Simulation summary

With r2SCAN, we obtain for Co7Ge in Fm-3m a formation energy of 0.01 eV per atom.

With PBEsol, we obtain for Rb2ZrClBr5 in I4mm a volume of 32.6 Å³ per atom.

With r2SCAN, we obtain for Hf6GeAs2 in P-62m (P-62m-type order, 42% pairs of dissimilar atoms) a density of 12.51 g/cm³, a mean distance to the nearest neighbour of 2.751 Å, a lattice constant a of 7.231 Å and a lattice constant c of 7.583 Å.

Calculations on SnSe2 in Pbca with PBEsol yield a bulk modulus of 30 GPa.

With OFR2, we obtain for CuGeF6 in R-3 a magnetic moment of 0.12 μB per atom.

With r2SCAN, we obtain for SrLiAs in P63/mmc a density of 3.955 g/cm³, a mean distance to the nearest neighbour of 2.824 Å, a lattice constant a of 4.480 Å, a lattice constant c of 8.187 Å and a mean distance from the Li site to its 3 nearest neighbours of 2.587 Å.

Calculations on CoPtNiSi3 in Pmm2 (+1% biaxial strain in the (100) plane, other dimensions held) with LDA yield a density of states within about 0.2 eV of the Fermi level of 0.558 states/eV per atom.

With r2SCAN, we obtain for Y3Cu2Pd2Ga4 in Cm (+4.5% biaxial strain in the (001) plane) a longest distance from Pd to its first shell of neighbours of 3.285 Å and a strain normal to the (001) plane of -5.114 %.

With r2SCAN, we obtain for Ti6MoFe in I4/mmm a volume of 15.8 Å³ per atom.

With MEAM (force field), we obtain for MnFeNi6 in P4/mmm (+1.2% shear deformation between [110] and [001]) an energy relative to the unstrained cell of 0.510 meV/atom and a shear stress of 1.209 GPa.

With r2SCAN+D3(BJ)-ATM, we obtain for C14H4S12 in P-1 a volume of 15.4 Å³ per atom. Experiment gives it a volume of 15.67 Å³/atom (292 K, diffraction).

Calculations on Ti4NbGa3 in I4/mmm with LDA yield a reflectance at 589 nm of 56.77 %, a refractive index at 589 nm of 3.861, an extinction coefficient at 589 nm of 3.478, a refractive index at 193 nm of 1.272 and an extinction coefficient at 193 nm of 2.413.

With HSE06+D3, we obtain for LiO2Br in P42/ncm (under biaxial strain of -2.4% in the (001) plane) a lattice constant a of 4.722 Å, a lattice constant c of 10.17 Å, a density of 3.481 g/cm³, a mean distance to the nearest neighbour of 1.787 Å, a shortest distance from Li to its first shell of neighbours of 1.959 Å and a longest distance from Li to its first shell of neighbours of 1.959 Å.

With AM05+U+SOC, we obtain for CsVCl3 (cesium vanadium trichloride) in P63/mmc (under biaxial strain of +1.5% in the (0001) plane) (remark: doubtful) a magnetic moment of 0.60 μB per atom.

With r2SCAN, we obtain for CaInF6 in Fm-3m (+3% (001) biaxial strain, out-of-plane dimension fixed) (remark: doubtful) an energy relative to the unstrained cell of 12.79 meV/atom.

With HSE12s, we obtain for Si2Te in Cmcm a density of states within about 0.2 eV of the Fermi level of 0.037 states/eV per atom.

Calculations on Ti4Co2CuIn4 in P2/m with SevenNet-l3i5 (machine-learned potential) (remark: without LO-TO splitting) yield a highest zone-center phonon of 260 cm⁻¹.

Calculations on CuCoS2 in P63/mmc with B3PW91 yield a calculated band gap of 1.55 eV.

Calculations on La2Pd2In in P4/mbm with OFR2 (remark: doubtful: it includes the strain energy of another functional's geometry) yield a formation energy of -0.86 eV per atom.

Calculations on ordered In0.25Ga0.375Al0.375Sb in P3m1 with HSE06 yield a formation energy of -0.23 eV per atom.

With HISS, we obtain for TaW3Cu2 in Cmmm (uniaxial strain ∥ [010]: +3%) a density of states within about 0.2 eV of the Fermi level of 0.574 states/eV per atom, an energy relative to the unstrained cell of 11.94 meV/atom and a uniaxial stress, positive in tension of 8.507 GPa.

With SevenNet-0+D3(BJ) (machine-learned potential), we obtain for Ca2CdO3 in P-3m1 a volume of 13.6 Å³ per atom.

Calculations on PbTi2SiO6 in Fm-3m (at 8 GPa) with rMS-RPBEl yield a volume of 11.6 Å³ per atom.

Calculations on a sheet of PbFI (+2% uniaxial strain in its plane, at right angles to a shortest lattice vector) with N12-SX yield a calculated smallest direct gap of 3.623 eV, an energy relative to the unstrained cell of 1.147 meV/atom and a uniaxial stress, positive in tension of 0.875 N/m.

With HSE06, we obtain for CsVAs2O7 in C2 (+4.5% biaxial strain in the (010) plane, other dimensions held) a calculated band gap of 3.36 eV.

With optPBE-vdW, we obtain for CaMgCu2P2 in P-3m1 a formation energy of -0.68 eV per atom.

Calculations on Sc4BiSe3 in I4/mmm with AM05 yield a density of states within about 0.2 eV of the Fermi level of 0.533 states/eV per atom.

With PET-OMat-S (machine-learned potential), we obtain for PbGe3Te4 in R3m (under 3 GPa pressure) a volume of 28.7 Å³ per atom.

With HSE06, we obtain for KFeSe2 in C2/c (under biaxial strain of +1.5% in the (001) plane) a magnetic moment of 0.00 μB per atom.

With PBEsol, we obtain for MnCo in Pm-3m (+1.5% uniaxial strain along [001]) a density of states within about 0.2 eV of the Fermi level of 0.906 states/eV per atom, a mean Fermi velocity of 3.181 10⁵ m/s, a spin polarisation near the Fermi level of 81.27 %, a largest spin moment on one atom of 2.741 μB, a magnetocrystalline anisotropy (positive for an easy axis) of 0.012 meV/atom and a magnetocrystalline anisotropy per volume (positive for an easy axis) of 0.171 MJ/m³.

Calculations on Sr3Mg2Ag2Bi4 in P-3m1 (under biaxial strain of +1.2% in the (0001) plane) with LDA yield a calculated band gap of 0.00 eV.

With HSE12s, we obtain for Fe5Ni6Ge in C2/m a magnetic moment of 1.71 μB per atom.